- Lu2CoGa8 [P4/mmm]: r2SCAN DOS near E<sub>F</sub> (about ±0.4 eV) 0.315 states/eV per atom
- NaCl-type scandium monosulfide, (111) in-plane biaxial strain of +1.5%: PBE atomic volume 18 A^3/atom [lab value: unstrained ScS (Fm-3m): volume = 17.23 Å³/atom (diffraction)]
- triclinic CuH<sub>4</sub>CoO<sub>4</sub> [P-1], +1.6% strain applied along the [100] axis: rVV10 atomic volume 8 A^3/atom
- monoclinic CdZn<sub>2</sub>SeTe<sub>2</sub> [Cm]: optB88-vdW (remark: doubtful: it includes the strain energy of another functional's geometry) formation energy per atom -0.5 eV per atom
- defect chalcopyrite mercury gallium selenide, -1.5% strain applied along the [001] axis: PBEsol (remark: doubtful) total (electronic + ionic) dielectric constant 13
- β-quartz GeO2 [P6222]: GLLB-SC CBM effective mass 0.42 m_e
- MnP-type nickel monosilicide [Pnma], (001) in-plane biaxial strain of +2%: r2SCAN atomic volume 12 A^3/atom [lab value: unstrained NiSi (Pnma): volume = 12.15 Å³/atom (diffraction)]
- bilayer iridate Sr<sub>3</sub>Ir<sub>2</sub>O<sub>7</sub> [Ccce], +1% strain applied along the [100] axis: SevenNet-l3i5 (machine-learned potential) atomic volume 14 A^3/atom
- hexagonal NiFe [P-6m2]: r2SCAN magnetic moment per atom 1.7 μB/atom [lab value: NiFe (alloy, Fm-3m): saturation moment per atom = 1.64 μB (magnetic induction)]
- GaAlAsSb [P3m1]: SevenNet-0 (machine-learned potential) formation energy per atom -0.3 eV per atom
- trigonal Cu<sub>2</sub>InAlO<sub>4</sub> [P-3m1]: HSE06 computed bandgap 1.9 eV
- Hf3TiB4 [Cmmm], at 3 GPa: r2SCAN DOS near E<sub>F</sub> (about ±0.2 eV) 0.489 states/eV per atom
- Hf3ZrN4 [R-3m]: PBE lattice parameter along the a axis 3.214 Å, lattice parameter c 31.61 Å, mass per unit volume 12.03 g cm⁻³, average nearest-neighbor distance 2.262 Å, shortest center-to-vertex distance in the Hf coordination polyhedron 2.242 Å, distance from hafnium to the furthest atom in its first coordination sphere 2.275 Å
- HfWN2 [P-6m2], +4.5% shear strain between [0001] and [11-20]: LDA DOS near E<sub>F</sub> (about ±0.2 eV) 0.202 states/eV per atom, avg. Fermi velocity v<sub>F</sub> 2.836 10⁵ m/s, strain energy per atom 14.54 meV atom⁻¹, shearing stress (τ) 9.665 GPa
- monoclinic W<sub>2</sub>S<sub>3</sub>Se [P2<sub>1</sub>/m]: r²SCAN+D3(BJ) mass per unit volume 8.052 g cm⁻³, average nearest-neighbor distance 2.424 Å, lattice parameter along the a axis 5.539 Å, lattice constant b 3.201 Å, lattice parameter c 12.63 Å, lattice angle β of the conventional cell 90.41 deg
- LiMnO2 [P2/c], +4.5% shear strain between [001] and [010]: rSCAN (remark: doubtful: the k-points may have missed a band edge, or a crossing of bands) computed bandgap 1.6 eV
- orthorhombic Y<sub>3</sub>Sc<sub>3</sub>FeSb<sub>2</sub> [Amm2], +1% strain applied along the [010] axis: r2SCAN DOS near E<sub>F</sub> (about ±0.2 eV) 0.946 states/eV per atom, strain energy per atom 0.616 meV atom⁻¹, uniaxial stress (+ tensile, − compressive) 0.793 GPa
- TaNbAs2P2 [Cm]: SevenNet-0 (machine-learned potential) incompressibility 142 GPa
- rhombohedral NiPd [R-3m]: PBE DOS near E<sub>F</sub> (about ±0.2 eV) 1.528 states/eV per atom, avg. Fermi velocity v<sub>F</sub> 2.998 10⁵ m/s, spin polarization P close to the Fermi level -76.65 %, maximum atom-resolved spin moment 0.834 Bohr magnetons
- Bi2Te3 [R-3m], +1% biaxial strain in the (0001) plane, other dimensions held: PBE+D3(BJ) strain energy per atom 1.559 meV atom⁻¹, mean in-plane stress σ<sub>∥</sub> (positive = tensile) 0.870 GPa
- FeBC [P63mc], +1% biaxial strain in the (11-20) plane, other dimensions held: PBE average nearest-neighbor distance 1.751 Å, shortest center-to-vertex distance in the Fe coordination polyhedron 2.032 Å, distance from iron to the furthest atom in its first coordination sphere 2.373 Å
- rhombohedral CsKPtCl<sub>3</sub>Br<sub>3</sub> [R3m]: r2SCAN CBM effective mass 0.67 m_e
- rhombohedral gallium trifluoride: PBE total (electronic + ionic) dielectric constant 7
- tetragonal Ca<sub>3</sub>Hf<sub>3</sub>Sn<sub>2</sub>C<sub>2</sub> [P-4m2]: PBEsol DOS near E<sub>F</sub> (about ±0.2 eV) 0.510 states/eV per atom